crystal  space group  experimental value  method  remark  bulk modulus K [GPa]
rhombohedral GeSe  #160  GeSe (Pnma): bulk modulus 37.9 GPa  MACE-MPA-0 (machine-learned potential)  -  30
TiS<sub>3</sub>  #11  -  GFN1-xTB (tight binding)  doubtful  59